Calculated properties

[PBEsol] ordered AlAs0.8Sb0.2 in R3m, -0.8% uniaxial strain parallel to [0001]: mean electron mass = 0.32 m_e
[PBE] Ba2SrIrO6 in Fm-3m (remark: not the ground state): net moment = 0.3 μB/atom
[PBE] InGaZnO4 in R3m, +1% uniaxial strain along [11-20]: volume = 12 Å³/atom
[PBEsol] ordered CsCl0.5Br0.5 in Fm-3m (remark: doubtful): hole mass (harmonic mean over directions) = 1.157 m_e
[MACE-MPA-0 (machine-learned potential)] ordered Ga0.75Al0.25As0.75Sb0.25 in P3m1: volume = 25 Å³/atom
[PBE] Ti2TaWN4 in P3m1, +3% biaxial strain parallel to (0001): density of states within about 0.2 eV of the Fermi level = 0.435 states/eV per atom
[PBE] Pb2BiPS6 in C2/m: energy of formation = -0.1 eV/atom
[PBE+D3(BJ)] ordered Hf0.75Zr0.25S0.75Se1.25 in P3m1, +2.4% biaxial strain parallel to (0001): volume = 24 Å³/atom
[PBEsol] MgCd2Te3 in P3m1, +2% biaxial strain in the (0001) plane: strain normal to the (0001) plane = -1.678 %
[r²SCAN] ordered Sn0.5Ge0.5Te in R-3m, -0.8% biaxial strain parallel to (0001): energy relative to the unstrained cell = 1.079 meV/atom, mean in-plane stress, positive in tension = -0.698 GPa
[vdW-DF-C09] ordered LiTa0.5Nb0.5O3 in R3: volume = 11 Å³/atom
[PBE] cubic double perovskite Sr2ZnMoO6, -2% biaxial strain parallel to (110): calculated band gap = 2.0 eV; vs measured: unstrained Sr2ZnMoO6 (I4/m): band gap 2.7 eV (powder, diffuse reflectance)